| formula | space group | case | theory | remark | result | experiment |
|---|---|---|---|---|---|---|
| Zr2OsCo | R-3m | +1.5% biaxial strain in the (110) plane | r2SCAN | not the ground state | magnetic moment 0.00 μB per atom | - |
| tetragonal TaCo3Si5 | I-4m2 | - | PET-OMat-S (machine-learned potential) | - | formation energy -0.44 eV per atom | - |
| tetragonal ordered MnRu2Si0.5Ge0.5 | P4/mmm | lattice fixed to that of Mn2Co4SiGe | PBEsol | - | magnetic moment 0.73 μB per atom | - |
| trigonal CsKSeF6 | P312 | - | PBEsol | - | volume 22.2 Å³ per atom | - |
| RuPt4NiGe4 | Amm2 | - | LDA | - | density of states within about 0.2 eV of the Fermi level 0.513 states/eV per atom | - |
| orthorhombic MnFe6Al5 | Cmmm | - | PBEsol | - | formation energy -0.31 eV per atom | - |
| orthorhombic TaV3Pd4 | Pmm2 | - | PBEsol | - | density of states within about 0.4 eV of the Fermi level 0.902 states/eV per atom; energy relative to the I4mm order -8.922 meV/atom | - |
| LiNbO3-type ZnGeO3 | R3c | at 3 GPa | HSE06+BSE | - | refractive index at 589 nm with excitons 2.036 | - |
| tetragonal Ni2Al3 | I4/mmm | - | PBEsol | - | volume 12.5 Å³ per atom | - |
| monoclinic C4H10N4Se2 | P21/c | - | HSE06+D3 | - | calculated smallest direct gap 3.720 eV; hole mass (harmonic mean over directions) 1.649 m_e | - |
| tetragonal lead(II) oxide | - | [100] axis strained by +2%, remaining dimensions unchanged | MN15 | - | calculated band gap 3.55 eV | unstrained PbO (α, P4/nmm): band gap = 1.96 eV (direct) |
| tetragonal TaRuCo2 | P4/mmm | -1.2% axial strain in the [100] direction | rSCAN | - | density of states within about 0.2 eV of the Fermi level 0.942 states/eV per atom; mean Fermi velocity 3.432 10⁵ m/s | - |
| TiV3In2B2 | P3m1 | - | r²SCAN+D3(BJ) | - | density of states within about 0.2 eV of the Fermi level 0.448 states/eV per atom | - |
| monoclinic CrBi3Se6S2 | C2/m | - | r²SCAN+rVV10 | - | density of states within about 0.4 eV of the Fermi level 0.514 states/eV per atom; spin polarisation near the Fermi level 14.30 %; largest spin moment on one atom 2.842 μB | - |
| L21 NbCo2Al | - | - | PBEsol | - | volume 12.8 Å³ per atom | - |
| C14H24Pb2 | C2/m | - | LDA | doubtful | electron effective mass 2.84 electron masses | - |
| cubic HfZrRuCo | F-43m | - | PBEsol | - | density of states within about 0.2 eV of the Fermi level 0.639 states/eV per atom; mean Fermi velocity 3.826 10⁵ m/s; spin polarisation near the Fermi level 25.69 %; shear modulus (Hill average) 67.47 GPa; Young's modulus (Hill average) 179.8 GPa; elastic constant C11 273.4 GPa | - |
| trigonal Na2Li4UO6 | P-3m1 | - | PBEsol | - | lowest optical phonon at the zone centre (negative if imaginary) -177.2 cm⁻¹; mean electronic relative permittivity 3.119; long-wavelength refractive index (mean over directions) 1.766; birefringence (extraordinary less ordinary index) -0.062 | - |
| rhombohedral Pd3Co2AgIn2 | R3m | - | SevenNet-0 (machine-learned potential) | - | volume 16.2 Å³ per atom | - |
| triclinic C18H10Te4 | P-1 | at 3 gigapascals | vdW-DF3-opt2 | - | volume 11.0 Å³ per atom | - |
| orthorhombic Ir2InB | Cmcm | [010] axis strained by +1%, remaining dimensions unchanged | r2SCAN | - | energy relative to the unstrained cell 1.472 meV/atom; uniaxial stress, positive in tension 3.475 GPa | - |
| orthorhombic AgC4N3 (silver tricyanomethanide) | Ima2 | - | r²SCAN+D3(BJ) | doubtful | hole mass (harmonic mean over directions) 2.084 m_e | - |
| trigonal NbMoSe4 | P-3m1 | +0.75% axial strain in the [11-20] direction | rev-vdW-DF2 | - | volume 21.3 Å³ per atom | - |
| trigonal SrV2O6 (strontium metavanadate) | P-31m | - | RPA@r²SCAN | - | formation energy -2.58 eV per atom | - |
| tetragonal CrPt5 | P4/mmm | - | WC | - | volume 14.5 Å³ per atom | - |
| triclinic Sc2W2BC2 | P1 | -0.8% (001) biaxial strain | r2SCAN | - | lattice constant a 5.711 Å; lattice constant b 6.329 Å; lattice constant c 6.397 Å; density 8.850 g/cm³; mean distance to the nearest neighbour 2.139 Å; shortest distance from C to its first shell of neighbours 2.022 Å | - |
| Ag2FeCuP2O8 | P-4 | on the lattice of Ag2FeCuAs2O8 | r2SCAN | - | transverse speed of sound in a polycrystal 2.354 km/s; elastic Debye temperature 323.8 K | - |
| orthorhombic LaSm5IrSe2 | Amm2 | - | PBEsol | - | density 8.868 g/cm³; mean distance to the nearest neighbour 3.019 Å; lattice constant a 3.999 Å; lattice constant b 14.27 Å; lattice constant c 8.144 Å; mean distance from the Sm site to its first shell of neighbours 3.082 Å | - |
| montroydite (mercuric oxide) | Pnma | - | optB88-vdW | doubtful: it relaxed to a cell whose proportions differ from the given one's by over 8% | volume 14.9 Å³ per atom | volume = 16.07 Å³/atom (diffraction) |
| monoclinic ordered In0.625Ga0.375P0.5As0.5 | Cm | +0.5% (010) biaxial strain | HSE06 | - | volume 25.1 Å³ per atom | - |
| tetragonal ordered SnTaTe0.25Se0.75 | I4mm | +2% (001) biaxial strain | r²SCAN+SOC | - | calculated band gap 0.00 eV | - |
| orthorhombic Sc6ZrNb | Pmm2 | - | PBEsol | - | formation energy 0.05 eV per atom | - |